First-principles data

PbO2 (Pnma) by r2SCAN meta-GGA → volume per atom 13.3 A^3/atom; vs observed: PbO2 (P42/mnm): volume 13.88 Å³/atom (diffraction)